ZrPtS4 in P2/m; LDA; electron effective mass: 0.45 mₑ
MnFeAs2O6 in Cm, No. 8; PBE; volume per atom: 13.4 A^3/atom
HfGeSi4N8 in I-4, No. 82, uniaxial [001] strain of +1%; PBEsol; electron effective mass: 0.51 mₑ
Gd2InSbO7 in Imma, No. 74; PBE+U; volume per atom: 13.6 A^3/atom
MnZn2O3 in Cm; PBEsol; formation enthalpy: -1.42 eV atom⁻¹
CoPt3AgCd3 in P4mm, No. 99; PET-OMat-S (machine-learned potential); polycrystalline shear modulus in the Voigt-Reuss-Hill approximation: 37.65 GPa; Hill-averaged Young's modulus: 101.6 GPa; elastic constant C11: 147.6 GPa; elastic constant C12: 90.34 GPa; elastic constant C13: 96.17 GPa; elastic constant C33: 149.6 GPa
chalcopyrite silver thioaluminate in I-42d, No. 122; PET-MAD-S 1.6 (machine-learned potential); volume per atom: 21.3 A^3/atom [experimental value: volume 20.80 Å³/atom (diffraction)]
WNbIr2Co4 in Amm2; PBEsol; mass density: 14.85 g/cc; average distance from each atom to its closest neighbor: 2.541 Å; cell parameter a: 4.170 Å; b-axis lattice constant: 5.290 Å; lattice parameter c: 9.096 Å; ⟨d⟩ from the Nb site to its 12 NNs: 2.624 Å
AuCuSn2 in R3; LAK; density of states N(E) averaged over approximately EF ± 0.4 eV: 0.337 states/eV per atom
LiAlO2 in P41212, +1.6% biaxial strain in the (001) plane; PBEsol; hole eff. mass (directional harmonic avg.): 2.564 mₑ; elastic strain energy: 2.267 meV per atom; average in-plane stress (tensile positive): 2.452 GPa
ZnTe in Cmcm, on the lattice of FeTe; PBEsol; average distance from each atom to its closest neighbor: 2.573 Å; ⟨d⟩ from the Zn site to its 8 NNs: 2.587 Å
zinc-blende AlP in F-43m, -1.6% uniaxial strain along [110]; PET-OMAD-S (machine-learned potential); volume per atom: 20.3 A^3/atom